- RuGa2 (Fddd), (111) surface: RPBE RPBE-calculated carbon adsorption energy ΔE_C* 2.68 eV, RPBE-calculated oxygen adsorption energy ΔE_O* 0.47 eV, ΔE_C* − ΔE_O* (RPBE) 2.21 eV
- trigonal BeZn7TeSe7 (No. 156): HSE06 calculated Eg (with SOC) 1.22 eV
- tetragonal AlOs4TaTiSc (1 1 2) surface (No. 123): PBEsol work function Φ 4.59 eV
- rhombohedral ZnInGaO4 (IGZO) (No. 160): DD-RSH-CAM with spin-orbit coupling calculated energy gap 4.41 eV; vs experiment: ZnInGaO4 (R-3m): band gap 3.27 eV (powder, optical gap)
- Mn4ScN5 (P3m1), (01-12) surface: r2SCAN surface energy per unit area 1.15 J/m2
- monoclinic Al2GaScCa4O10 (0 1 0) surface (No. 14): r2SCAN surface energy per unit area 1.42 J/m2
- orthorhombic BaGeO3 (barium metagermanate) (No. 63): r2SCAN heat of formation -2.50 eV atom⁻¹
- scheelite-type hafnium(IV) silicate, interstitial gold (Au_i): r2SCAN, against HSE06's band edges EC − ED 2.00 eV, energy of the defect's acceptor level (E_VBM = 0) 4.73 eV, trap depth of the deepest defect level, relative to the nearest band edge 2.00 eV
- orthorhombic Pd3ErSi2 (No. 74): r2SCAN (remark: 4f moments left out) net magnetic moment μ 0.00 μB/atom
- cubic W3Zn4BiBa8O24 (No. 221): r2SCAN volume 13.7 Å3/atom
- rhombohedral NaGeB3 (No. 166): r2SCAN+rVV10 mass density 3.47 g cm⁻³, energy above the lowest-energy combination of other phases 27 meV/atom, E_coh 4.91 eV atom⁻¹
- orthorhombic MoNbPS2 (No. 62): r2SCAN mass density 5.26 g cm⁻³, energy above the lowest-energy combination of other phases 32 meV/atom, E_coh 5.28 eV atom⁻¹, total density of states (TDOS) at EF 0.33 per eV per atom
- AgF3 (C2/c): r2SCAN volume 14.3 Å3/atom
- Mg2V5B12 (R-3m): r2SCAN net magnetic moment μ 0.00 μB/atom
- monoclinic InPd4Mn (No. 10): r2SCAN mass density 10.51 g cm⁻³, energy above the lowest-energy combination of other phases 32 meV/atom, E_coh 4.16 eV atom⁻¹, total density of states (TDOS) at EF 0.38 per eV per atom
- trigonal Sb4Te (No. 156): r2SCAN+rVV10 mass density 6.57 g cm⁻³, energy above the lowest-energy combination of other phases 30 meV/atom, E_coh 2.75 eV atom⁻¹, total density of states (TDOS) at EF 0.35 per eV per atom